r²SCAN gives Nb3TiCN2 [Immm] a mean atomic volume of 11.9 Å³ per atom.
r²SCAN predicts that Ag2NaInI4 [P2/m] has a mean atomic volume of 33.2 Å³ per atom.
Experiment gives BN (F-43m) a volume of 5.91 Å³/atom (diffraction). vdW-DF3-opt2 gives BN [Fmm2] a mean atomic volume of 8.9 Å³ per atom.
PET-OMAD-S (machine-learned potential) gives AuCu2 [Immm] a mean atomic volume of 13.3 Å³ per atom.
PET-OMAD-S (machine-learned potential) predicts that Mg2SnPbPAs3 [P1] has a mean atomic volume of 27.5 Å³ per atom.
LDA gives MgCdSn2P4 [I-4] a mean atomic volume of 24.2 Å³ per atom.
Stillinger-Weber (force field) gives Cd2STe [Pmn2_1] (at 2 GPa) a mean atomic volume of 28.0 Å³ per atom.
LDA predicts that GeSiC [P3m1] (at 1.5 GPa) has a mean atomic volume of 13.3 Å³ per atom.
HSE predicts that Zn4N [Pm-3m] has a mean atomic volume of 14.3 Å³ per atom.
PET-OMat-S (machine-learned potential) gives CdSiP2 [I-42d] a mean atomic volume of 21.7 Å³ per atom.
r²SCAN gives TaPd2Ni [P4/mmm] a mean atomic volume of 14.3 Å³ per atom.
WC predicts that RhPdCuAl [F-43m] (at 12 GPa) has a mean atomic volume of 12.5 Å³ per atom.
GGA-PBEsol gives CuAgCdGeS2Te2 [C2] a mean atomic volume of 24.8 Å³ per atom.
PET-OMAD-S (machine-learned potential) predicts that Ti3Mo [Immm] has a mean atomic volume of 16.0 Å³ per atom.
SevenNet-0 (machine-learned potential) predicts that CoNiCuAl3 [P3m1] (+0.8% biaxial strain in the (11-20) plane) has a mean atomic volume of 12.3 Å³ per atom.
HSE predicts that BeSe [P4_2/mnm] has a mean atomic volume of 17.8 Å³ per atom.
r²SCAN+D3(BJ) predicts that CdSbSe3 [R-3] has a mean atomic volume of 27.6 Å³ per atom.
GGA-PBEsol predicts that MgZnCd2Te4 [Cm] (+3% biaxial strain in the (010) plane) has a mean atomic volume of 33.4 Å³ per atom.
rev-vdW-DF2 gives Ca2Au [Cmce] (+1% uniaxial strain along [100]) a mean atomic volume of 33.0 Å³ per atom.
B1WC gives Mg3SnO [Pm-3m] a mean atomic volume of 16.1 Å³ per atom.
GGA-PBEsol predicts that MgSeO4 [I-4] (+0.75% biaxial strain in the (001) plane) has a mean atomic volume of 18.9 Å³ per atom.
GGA-PBEsol predicts that MnPtCu2 [I4/mmm] (+1.5% uniaxial strain along [110]) has a mean atomic volume of 12.9 Å³ per atom.
r²SCAN+D3(BJ) predicts that Cu2SbAsS8 [C2] has a mean atomic volume of 24.8 Å³ per atom.
GGA-PBEsol gives Ge4Sn [C2/m] a mean atomic volume of 25.1 Å³ per atom.
LDA gives Au2HgGeTe4 [I-42m] a mean atomic volume of 30.0 Å³ per atom.
r²SCAN+SOC gives W3Ta8Mo [Immm] a mean atomic volume of 17.2 Å³ per atom.
TPSS predicts that Co2GaAl [Fm-3m] has a mean atomic volume of 11.4 Å³ per atom.
HSE12s gives Si3C [P-3m1] (+1% uniaxial strain along [11-20]) a mean atomic volume of 14.6 Å³ per atom.
HSE gives SrMg2Bi2 [I4/mmm] a mean atomic volume of 31.0 Å³ per atom.
When unstrained WO2 (P21/c) is measured, the volume is 11.09 Å³/atom (diffraction). TM gives rutile-type WO2 (+1% biaxial strain in the (100) plane) a mean atomic volume of 11.3 Å³ per atom.
LDA gives InAl2GaAs2Sb2 [Pm] a mean atomic volume of 26.4 Å³ per atom.
r²SCAN gives MgCdHgTe3 [P-4m2] a mean atomic volume of 34.8 Å³ per atom.